DFT results

Crystal & Space group & Case & Functional & Result & measured \\
\hline
Ca$_{2}$Ir$_{4}$Si$_{3}$Zn & P$\bar{4}$m2 & in the Ca$_{2}$Ir$_{4}$ZnGe$_{3}$ lattice & r2SCAN+rVV10 & density of states within about 0.2 eV of the Fermi level 0.321 states/eV per atom & - \\
strontium metatantalate (SrTa$_{2}$O$_{6}$) & P4/mmm & - & HSE06+BSE & median energy of the optical transitions 6.560 eV & - \\
C40 titanium disilicide & P6$_{2}$22 & - & LDA & volume 14 Å³ per atom & TiSi2 (Fddd): volume 14.14 Å³/atom (diffraction) \\
Mg$_{2}$O$_{6}$SrU & R$\bar{3}$ & - & PBEsol & elastic constant C33 231.1 GPa; elastic constant C44 46.04 GPa; Poisson's ratio (Hill average) 0.303; longitudinal speed of sound in a polycrystal 5.890 km/s; transverse speed of sound in a polycrystal 3.130 km/s; elastic Debye temperature 433.9 K & - \\
CuZr & Cm & -1.5% uniaxial strain along [001] & r2SCAN & volume 17 Å³ per atom & - \\
MgPbZn2Se2S2 & Cm & - & PBEsol & density 5.363 g/cm³; mean distance to the nearest neighbour 2.424 Å; lattice constant a 13.74 Å; lattice constant b 3.887 Å; lattice constant c 6.878 Å; β of the conventional cell 100.0 ° & - \\
copper niobium selenide (Cu$_{3}$NbSe$_{4}$) & I$\bar{4}$2m & - & r2SCAN & formation energy -0.5 eV per atom & - \\
Al$_{2}$As$_{3}$Ga$_{2}$Sb & P3m1 & - & r2SCAN & formation energy -0.5 eV per atom & - \\